DFT results

crystal & symmetry & system & functional & remark & result & experimental value \\
\hline
FeAl$_{5}$ & I4/mcm, #140 & - & r2SCAN+DMFT at 600 K with a fixed double counting, paramagnetic, with an assumed rate for phonons & with mostly assumed scattering & ρ(T = 600 K) calculated within DMFT 83 uOhm cm; DFT+DMFT thermopower S(600 K) -21.7 uV/K & - \\
K$_{2}$AuP & Cmcm, #63 & - & DFT (r2SCAN) & - & ΔE$_{f}$ -0.60 eV per atom & - \\
Sr$_{2}$SbBr & R$\bar{3}$m, #166 & - & phonons at Γ and the response to a field (r2SCAN+rVV10) & - & relative permittivity ε$_{r}$ (static, AMSET input) 12.4; ħω_po 17 meV & - \\
Na4Au3Al & R3m & - & DFT (r2SCAN) & - & bulk modulus B$_{0}$ 46 GPa & - \\
Sr$_{2}$Si$_{5}$N$_{8}$ & Pmn2$_{1}$, #31 & - & r2SCAN+rVV10 & - & ΔE$_{f}$ -1.46 eV per atom & - \\
Cs$_{2}$SnF$_{6}$ & P$\bar{3}$m1, #164 & - & strained cells' stresses (r2SCAN) & - & longitudinal elastic modulus (AMSET input) 41 GPa & - \\
cubic pyrochlore Y$_{2}$Ge$_{2}$O$_{7}$ & - & - & hybrid DFT (HSE06) & - & average volume per atom 11.0 Å³ per atom & Y2Ge2O7 (P43212): volume 13.01 Å³/atom (295 K, diffraction) \\
AgZnGaS$_{3}$ & Cm, #8 & temperature: 300 & Boltzmann equation in PET-MAD, on a structure that the potential relaxed and DFT didn't & - & directionally averaged lattice contribution to the thermal conductivity at room temperature (MLFF + BTE) 2.37 W/(m·K); MLIP-BTE lattice thermal conductivity κ$_{L}$ in the best-conducting direction at room temperature 2.63 W/(m·K); lowest directional lattice thermal conductivity at room temperature from the Boltzmann transport equation with a machine-learning interatomic potential 2.16 W/(m·K); highest-to-lowest directional ratio of lattice thermal conductivity κ$_{l}$ at room temperature obtained by solving the BTE with a machine learning potential (MLP) 1.22; κ$_{L}$,avg (300 K, isotopically pure, BTE, MLIP) 2.39 W/(m·K); mode-averaged relative phonon linewidth ⟨Γ/ω⟩ (MLFF + BTE, 300 K) 3.20 % & - \\
Sc6GeS3 & P21/m & - & DFT (r2SCAN) & - & density ρ 3.67 g/cm³; decomposition energy ΔE$_{d}$ (compound minus competing phases) 57 meV/atom; cohesive energy E$_{c}$ 5.15 eV per atom; D(E$_{F}$) 0.68 per eV per atom & - \\
Ru2HoB2 & Fddd & (111) facet & DFT (r2SCAN) & - & WF 3.53 eV & - \\
(01$\bar{1}$2) alpha-Ga$_{2}$O$_{3}$ surface & - & - & DFT (r2SCAN) & - & specific surface energy 1.54 J m-2 & - \\
Sn6Se5 & C2/m & - & G₀W₀@HSE06 with spin-orbit coupling & - & E$_{inv}$ (G0W0, negative for inverted bands) 0.48 eV; G0W0 class margin 0.48 eV & - \\